First-principles data

Calculations on CePt5P (space group P4/mmm) with DFT (r2SCAN) yield an average volume per atom of 17 A^3/atom. Calculations on Mo₂Si₄O₇(PO₄)₄ (space group P-1) with r2SCAN+U yield an average volume per atom of 14 A^3/atom. As measured, it has a volume of 13.73 Å³/atom (diffraction). Calculations on scheelite-type AgReO₄ with DFT (r2SCAN) yield an average volume per atom of 14 A^3/atom. When AgReO4 (I41/a) is measured, the volume is 14.18 Å³/atom (297 K, diffraction). Calculations on Li₃PO₂F₄ (space group P-42₁m) with hybrid DFT (HSE06) yield an average volume per atom of 12 A^3/atom.